Calculated properties

LDA run on InAl4P3As2 (space group Cm, monoclinic), neutral Vac_P center (site 3 of 3), 30-atom supercell (remark: doubtful) finished: total spin moment per cell = 0.333 μ_B, largest local spin magnetic moment μ_spin = 0.026 μ_B
r²SCAN+D3(BJ) run on RbKSeBr3Cl3 (space group R3m, rhombohedral) finished: cell volume per atom = 29 Å^3/atom
AM05 run on ThSb2 (space group Cmme, orthorhombic), +1.5% biaxial strain in the (110) plane finished: electronic density of states near the Fermi level (within about 0.4 eV) = 0.445 states/eV per atom
PBE+D3(BJ) run on HfGeTe4 (space group Cmc2_1, orthorhombic), neutral Vac_Ge center, pure-element reservoirs, 36-atom supercell (remark: doubtful) finished: defect formation enthalpy ΔHf = 1.5 eV
PBEsol run on Li6CoCl8 (space group I4/mmm, tetragonal) finished: unit-cell edge length a = 7.138 angstrom, c-axis lattice parameter = 10.10 angstrom
LDA run on TaWO3 (space group Cm, monoclinic) finished: ΔEf = -2.4 eV per atom
PBEsol run on MnFe2Si (space group Fm-3m, cubic) finished: cell volume per atom = 11 Å^3/atom; vs observed: volume = 10.92 Å³/atom (diffraction)
PBEsol run on V6HgGe (space group Pm-3), neutral Hg-on-Ge antisite, 32-atom cell finished: electronic density of states near the Fermi level (within about 0.4 eV) = 1.288 states/eV per atom, largest local spin magnetic moment μ_spin = 0.000 μ_B
PBE+D3(BJ) run on PtSSe (space group P2_1/m, monoclinic), P_Se center, 12.5% P-doped (remark: doubtful: the average over energy may be far from the value at the Fermi level itself, and can even change the other way) finished: electronic density of states near the Fermi level (within about 0.4 eV) = 0.192 states/eV per atom
PBEsol run on Al3Ag (space group Pm-3m, cubic), (111)-oriented surface, 4.7 Å thin film finished: average nearest-neighbor distance = 2.846 angstrom, height difference between the highest and lowest nuclei in the film = 2.402 angstrom, separation of the closest pair of atoms = 2.843 angstrom
HSE06 run on BP (space group P63/mmc), sheet, 2 layers finished: ionization energy = 5.5 eV
PBEsol run on InAl2PAs2 (space group Cm, monoclinic), (010)-oriented surface, 6.1 Å thin film finished: surface energy = 0.8 J m-2
PBE0@PBE run on 2H-SnS2, atomically thin sheet, 4-layer stack finished: ionization energy = 7.6 eV; vs observed: SnS2 (P-3m1): ionisation energy = 6.44 eV (single crystal, 300 K, slight surface contamination, possible band bending, XPS)
PBEsol run on B3 ZnO, (110)-oriented surface, 4.8 Å thin film finished: CBM depth below vacuum = 4.4 eV; vs observed: ZnO (P63mc): electron affinity = 4.4 eV
PBEsol run on ordered GeS0.2Te0.8 (space group Cm, monoclinic) finished: calculated Eg (direct) = 0.439 eV
PBEsol run on Nb2CSn MAX phase, B_C center, 1 out of 8 finished: electronic density of states near the Fermi level (within about 0.4 eV) = 0.494 states/eV per atom
PET-MAD-S 1.6 (machine-learned potential) run on NiAs-type PtPb, (10-10)-oriented surface, 15.2 Å thin film finished: surface energy = 0.7 J m-2
SCAN run on Ge (space group P6_3/mmc, hexagonal), (10-10)-oriented surface, 10.3 Å thin film (remark: doubtful: it includes the strain energy of another functional's geometry) finished: surface energy = 0.3 J m-2; vs observed: Ge (Fd-3m): surface energy = 1.06 J/m² ({111} implied)
LDA run on Na3BiSe4 (space group I-43m, cubic), neutral Vac_Bi center, pure-element reservoirs, 32-atom supercell finished: defect formation enthalpy ΔHf = 0.4 eV
PBEsol run on FeCo7 (space group P4/mmm, tetragonal) finished: unit-cell edge length a = 3.471 angstrom, c-axis lattice parameter = 6.973 angstrom
LDA run on Li2CaAg3 (space group P-3m1, trigonal) finished: cell volume per atom = 18 Å^3/atom
PBEsol run on AgAl5 (space group C2/m, monoclinic), (100)-oriented surface, 21.2 Å thin film (remark: doubtful: it includes the strain energy of another functional's geometry) finished: surface energy = 1.0 J m-2
rev-vdW-DF2 run on ScGeSbTe4 (space group R3m), Bi substituting for Te (next to 3 Sc), 1 in 16 finished: unit-cell edge length a = 4.176 angstrom, c-axis lattice parameter = 41.31 angstrom, mean dopant–neighbour distance over the 3 closest atoms = 2.973 angstrom, relative change in mean atomic volume = -0.853 %
BLYP run on M-YTaO4 (space group C2/c, monoclinic), (010)-oriented surface, 16.6 Å thin film finished: calculated bandgap = 3.5 eV; vs observed: bulk YTaO4 (C2/c): band gap = 5.0 eV (transmittance)
PBEsol run on TiIrO4 (space group Cmmm, orthorhombic) finished: unit-cell edge length a = 6.413 angstrom, unit-cell parameter b = 6.449 angstrom, c-axis lattice parameter = 3.060 angstrom
RPBE run on NiO (space group P4_2/mmc, tetragonal), (101)-oriented surface, 9.7 Å thin film finished: surface energy = 0.9 J m-2
LDA run on α-PtO2 (space group P-3m1), Br substituting for O, 1 in 18 (remark: doubtful) finished: total spin moment per cell = 0.407 μ_B, largest local spin magnetic moment μ_spin = 0.067 μ_B
PBEsol run on CuGa2SiN4 (space group P-6m2), (11-20) surface, 6.4 Å film finished: WF = 5.3 eV
PBEsol run on GaAl5As6 (space group P3m1, trigonal), neutral H_i center, 36-atom supercell finished: greatest distance moved by any host atom = 0.269 angstrom
PBE run on IrCoAl2, slab model of the (110) surface, slab thickness of about 8 Å finished: electronic density of states near the Fermi level (within about 0.2 eV) = 0.605 states/eV per atom
r2SCAN run on rock-salt TaC (space group Fm-3m), Nb substituting for Ta, 1 in 16 finished: electronic density of states near the Fermi level (within about 0.4 eV) = 0.291 states/eV per atom
r2SCAN run on Pt2GeSi (space group Pmc21), neutral Si-on-Pt antisite (next to 2 Ge, 4 Pt and 4 Si), 32-atom cell finished: electronic density of states near the Fermi level (within about 0.4 eV) = 0.268 states/eV per atom